Calculated properties

rev-vdW-DF2 predicts that Mo2N [R-3m] has a mean atomic volume of 12.1 Å³ per atom. In experiments on Mo2N (I41/amd), the volume is 11.76 Å³/atom (diffraction). PET-OMAD-S (machine-learned potential) gives ordered Ga<sub>0.75</sub>Al<sub>0.25</sub>P<sub>0.5</sub>Sb<sub>0.5</sub> [Pmm2] a mean atomic volume of 24.1 Å³ per atom. DFT (r2SCAN) predicts that ordered Mg<sub>0.4</sub>Cd<sub>0.6</sub>Te [R3m] (uniaxially strained by +2% along [0001]) has a mean atomic volume of 34.9 Å³ per atom. CHGNet 0.3.0 (machine-learned potential) gives zinc-blende InSb a mean atomic volume of 36.7 Å³ per atom. In experiments on it, the volume is 34.12 Å³/atom (diffraction). DFT (PBEsol) gives ordered Ta<sub>0.5</sub>Nb<sub>0.5</sub>P [Pmm2] (-1.5% (010) biaxial strain) a mean atomic volume of 15.2 Å³ per atom. rigid-ion Morse (force field) predicts that tetragonal BaTiO<sub>3</sub> [P4mm] (+1.5% (001) biaxial strain) (remark: doubtful) has a mean atomic volume of 13.0 Å³ per atom. As measured, unstrained BaTiO3 (P4mm) has a volume of 12.81 Å³/atom (298 K, diffraction). DFT (PBE) predicts that LiCo6Bi4 [P-6m2] has a mean atomic volume of 17.8 Å³ per atom. rev-vdW-DF2 gives TaTiSe2Te2 [P3m1] a mean atomic volume of 24.8 Å³ per atom.